Computed values

formula; symmetry; system; functional; remark; result; observed
GeSiC; P1; As-on-Ge substitution (As_Ge) (site 3 of 4), 1 out of 8; DFT (r2SCAN); -; density of electronic states g(E) within roughly 0.4 eV on either side of the Fermi level 0.165 states/eV per atom; -
Pt2AgGa2; P4/mbm; (100) slab, film 7.4 angstroms in thickness; DFT (r2SCAN); doubtful; work function Φ 4.9 eV; -
HfZr2Ti2N5; I4mm; (110) slab, film 6.6 angstroms in thickness; SevenNet-l3i5 (machine-learned potential); -; surface energy 1.4 J/m²; -
sodium manganate(VII); P2_1/c; Fe-on-Mn substitution (Fe_Mn), 1 out of 4; DFT (r2SCAN); doubtful; calculated largest eigenvalue gap in the neighborhood of the Fermi level 0.901 eV; -
IrCo3Ni; Cm; -; HSEsol; -; average volume per atom 12 Å3/atom; -
Ga2GeBi; I-42d; (110) slab, film 8.5 angstroms in thickness; DFT (r2SCAN); doubtful; work function Φ 4.1 eV; -
W3Mo3Al2; R32; (10-10) slab, film 6.0 angstroms in thickness; EAM (force field); -; surface energy 1.9 J/m²; -
V4N3; I4/mmm; (100) slab, film 4.0 angstroms in thickness; hybrid DFT (HSE06); -; work function Φ 3.4 eV; -
NbRhAl2; Cmmm; -; PBEsol+DMFT; -; "largest long-lived d-shell local moment in the paramagnetic state 0.083 μ_B; largest equal-time local magnetic moment of any d shell 1.713 μ_B; quasiparticle mass enhancement factor m*/mb 1.092"; -
FePt2Zn; P4/mmm; (110) slab, film 7.8 angstroms in thickness; DFT (r2SCAN); -; surface energy 2.0 J/m²; -
elpasolite cesium sodium iron chloride; -; (110) slab, film 14.5 angstroms in thickness; mBEEF; -; net spin moment 0.5 μB per atom; -
GaAl4As4Sb; I-4m2; -; PET-MAD-S 1.6+D3(BJ) (machine-learned potential); -; lowest Γ-point phonon frequency excluding acoustic modes (imaginary reported as negative) 60.10 cm-1; -
Nb4Ru5Zn; P4/mmm; -; optB86b-vdW; -; density of electronic states g(E) within roughly 0.4 eV on either side of the Fermi level 1.028 states/eV per atom; -
Tl3AgH4; Imm2; -; DFT (r2SCAN); -; average volume per atom 18 Å3/atom; -
MgSiO3 post-perovskite; Cmcm; -; rigid-ion Morse (force field); -; average volume per atom 9 Å3/atom; MgSiO3 (Pbca): volume = 10.42 Å³/atom (diffraction)
molybdenum mononitride; P3m1; Ti-on-Mo substitution (Ti_Mo), 1 out of 18; HSEsol; -; density of electronic states g(E) within roughly 0.4 eV on either side of the Fermi level 0.411 states/eV per atom; -